{"formula": "HfOs2", "sg": "P63/mmc", "case": "+0.75% uniaxial strain along [11-20]", "xc": "r²SCAN", "density of states within about 0.4 eV of the Fermi energy [states/eV per atom]": 0.833, "strain energy per atom [meV per atom]": 0.934, "stress along the uniaxial loading direction (positive for tension) [GPa]": 2.333}
{"formula": "K2PdCl4", "sg": "P4/mmm", "case": "+1.5% biaxial strain in the (001) plane", "experiment": "unstrained K2PdCl4 (P4/mmm): optical gap 1.83 eV (single crystal, 8 K, optical absorption)", "xc": "GW (G0W0@PBE)", "calculated band gap [eV]": 3.9}
{"formula": "AgPt3Au2", "sg": "C2", "case": "+1.6% biaxial strain in the (001) plane", "xc": "GGA-PBEsol", "density of states within about 0.2 eV of the Fermi energy [states/eV per atom]": 0.743, "strain energy per atom [meV per atom]": 6.491, "average in-plane stress (σxx + σyy)/2 (tensile > 0) [GPa]": 4.103}
{"formula": "GaAlO3", "sg": "R32", "case": "+0.5% biaxial strain in the (0001) plane", "xc": "PET-OMAD-S (machine-learned potential)", "strain energy per atom [meV per atom]": 0.682, "average in-plane stress (σxx + σyy)/2 (tensile > 0) [GPa]": 2.394}
{"formula": "In2O3", "sg": "P-3m1", "xc": "GGA-PBEsol", "elastic stiffness coefficient c33 [GPa]": 128.1, "elastic stiffness coefficient c44 [GPa]": 61.74}
{"formula": "Hg2TeS", "sg": "R-3m", "xc": "revPBE", "remark": "doubtful", "average vF [10⁵ m/s]": 7.315}
{"formula": "wurtzite CuCl", "sg": "P63mc", "case": "-2% uniaxial strain along [1-100]", "experiment": "unstrained CuCl (nantokite, F-43m): density 4.136 g/cm³ (298 K); unstrained CuCl (wurtzite, P63mc): a = 3.91, c = 6.42 Å (298 K)", "xc": "GGA-PBE", "length of lattice vector a [angstrom]": 3.783, "cell length c [angstrom]": 6.371, "crystal density [g/cc]": 4.102, "mean nearest-neighbour distance [angstrom]": 2.333, "distance from copper to the closest atom in its first coordination shell [angstrom]": 2.333, "maximum first-shell bond length around copper [angstrom]": 2.368}
{"formula": "SiGe7", "sg": "Amm2", "xc": "HSE06", "calculated band gap [eV]": 0.5}